Computed values

With SevenNet-0 (machine-learned potential), we obtain for Mo2Ti2CN in Imm2 a lowest zone-center optical phonon frequency (negative if imaginary) of 131.2 1/cm. Calculations on sodium cuprate(III) (NaCuO2) in C2/m with SevenNet-l3i5 (machine-learned potential) yield an atomic volume of 12.1 Å^3/atom. When it is measured, the volume is 11.45 Å³/atom (diffraction). With MACE-MPA-0 (machine-learned potential), we obtain for Zn4Li4As3P in P-43m an atomic volume of 17.3 Å^3/atom. Calculations on t-hafnium(IV) oxide (ε_biaxial = +0.5%, strain plane (001)) with DFT (PBE) yield a theoretical widest gap in the density of states around EF of 4.717 eV and a theoretical ε(lowest unoccupied) − ε(highest occupied) of 4.717 eV. When unstrained HfO2 (phase not stated) is measured, the band gap is 5.6 eV. With DFT (PBE), we obtain for a (001)-oriented surface of distrontium copper trioxide (Sr2CuO3) in Immm (film thickness 6.4 Å) a surface energy σ of 0.57 J/m2. Calculations on a (100)-oriented surface of tantalum diarsenide (TaAs2) in C2/m (film thickness 16.2 Å) with DFT (PBEsol) yield a surface energy σ of 1.75 J/m2. With DFT (PBE), we obtain for a (11-20)-oriented ordered Mg0.5Zn0.5O surface in P3m1 (film thickness 9.8 Å) (remark: doubtful: it includes the strain energy of another functional's geometry) a surface energy σ of 1.32 J/m2. With DFT-LDA, we obtain for PdTa2S4Se2 in C2/m (remark: doubtful: it includes the strain energy of another functional's geometry) an E_form of -0.95 eV/atom. Calculations on ThPd in Pnma with DFT (PBEsol) yield a density of states within about 0.2 eV of the Fermi energy of 0.864 states/eV per atom, a shear modulus (VRH average) of 21.22 GPa, a polycrystalline Young's modulus (Hill) of 59.88 GPa, a polycrystalline Poisson's ratio ν (Hill average) of 0.411, an aggregate compressional wave velocity VP of 3.434 km/s and a speed of sound (shear waves, polycrystal) of 1.333 km/s. With rVV10, we obtain for Fe2P2S3Se3 in Cm a magnetic moment per atom of 0.74 Bohr magnetons per atom. With PET-OMat-S (machine-learned potential), we obtain for Ge substituting for P in Al4PAsSb2 in R3m (1 in 4) an energy of substitution of 1.26 eV. Calculations on a neutral V_O center (site 5 of 5) in SnTiPb2O6 in Amm2 (30-atom cell, μi = μi(pure element)) with MS2 (remark: doubtful: it includes the strain energy of another functional's geometry) yield a defect formation enthalpy ΔHf of 3.18 eV. With DFT (r2SCAN), we obtain for a (110)-oriented OsCaSrH6 surface in F-43m (film thickness 10.4 Å) a surface energy σ of 0.80 J/m2. Calculations on As substituting for S in a sheet of PtSSe (25% As) with DFT (PBEsol) (remark: doubtful) yield a workfunction of 5.69 eV. Calculations on LaLuO3 in P3m1 with DFT (PBEsol) yield an atomic volume of 14.3 Å^3/atom. Calculations on Al2Ga4As3NP2 in C2 with DFT (PBE) yield an average distance between As and its 4 nearest neighbours of 2.464 angstrom and an average distance between N and its 4 nearest neighbours of 2.036 angstrom. Calculations on a (100)-oriented TaLaSr2As4 surface in C2/m (film thickness 7.1 Å) with PET-MAD-S 1.6 (machine-learned potential) yield a surface energy σ of 1.32 J/m2. Calculations on zirconium(IV) selenide (ZrSe2) in P2_1/c with PET-MAD-S 1.6 (machine-learned potential) yield an atomic volume of 24.1 Å^3/atom. With DFT (PBEsol), we obtain for Mg substituting for Fe in HFeSe2 in Pnnm (under +0.8% of biaxial strain in the (001) plane (on the ordered crystal's own axes), 12.5% Mg) a net spin magnetisation per cell of 6.519 Bohr magnetons and a maximum local spin moment of 0.863 Bohr magnetons. Calculations on a (110)-oriented NiPtCoMn surface in Pmm2 (film thickness 4.3 Å) with DFT (PBEsol) yield a density of states within about 0.2 eV of the Fermi energy of 1.301 states/eV per atom and a maximum local spin moment of 3.545 Bohr magnetons. Calculations on ZrTiSnSiO8 in I-4m2 with DFT (PBEsol) yield a hole conductivity effective mass (directional harmonic mean) of 3.553 m_0. With DFT (r2SCAN), we obtain for a Te_As center in B3P2As in Imm2 (1/5 substitution) (remark: doubtful) an energy of substitution of 2.82 eV. Calculations on a neutral Mn vacancy in MnB2 in P6/mmm (24-atom cell, B-rich) with DFT (PBE) (remark: doubtful: it includes the strain energy of another functional's geometry) yield a defect formation enthalpy ΔHf of 0.29 eV. Calculations on Al2InGa3P6 in Cm with GFN1-xTB (tight binding) yield a shear modulus (VRH average) of 36.62 GPa, a polycrystalline Young's modulus (Hill) of 93.74 GPa and a highest Gamma-point phonon wavenumber of the calculated cell of 396.9 1/cm.